Computed values

ZrPtSe₂Te₂ (space group Pm, monoclinic) by rVV10 -> calculated band gap Eg 0.00 eV
Ga₆PAs₄Sb (space group Pmm2, orthorhombic) by MN12-SX -> calculated band gap Eg 1.03 eV
CsBrF (space group I4/mmm, tetragonal) by SG4 -> calculated band gap Eg 2.66 eV
MgMn₂Se₂Te (space group Imm2, orthorhombic) by r2SCAN (remark: not the ground state) -> calculated band gap Eg 1.35 eV
Ba₃In₂As₃P (space group C2, monoclinic) by HSE06 -> calculated band gap Eg 1.50 eV
Ti2PtNiGe2 (space group R3m) by CAM-B3LYP -> calculated band gap Eg 3.60 eV
CaFeOS (space group P2₁, monoclinic), (100) plane strained biaxially by +2.4%, remaining dimensions unchanged by HISS -> calculated band gap Eg 3.91 eV; vs measured: unstrained CaFeOS (polar hexagonal layered, CaZnOS type, P63mc): band gap 1.43 eV (powder, diffuse reflectance UV-visible spectroscopy)
Pt₈B₃C (space group P4/mmm, tetragonal) by SCAN -> calculated band gap Eg 0.00 eV
CuF₃ (space group C2/m, monoclinic), (001)-plane biaxial strain: -1.6% by revM06 -> calculated band gap Eg 5.76 eV
W₈Hg (space group I4/mmm, tetragonal) by HSE06 -> calculated band gap Eg 0.00 eV
BaGa (space group C2/m, monoclinic) by HSE06 -> calculated band gap Eg 0.00 eV
trigonal BaSi2 (space group P-3m1), -0.8% uniaxial strain along [11-20] by PBEsol -> calculated band gap Eg 0.00 eV; vs measured: unstrained BaSi2 (Pnma): band gap 1.3 eV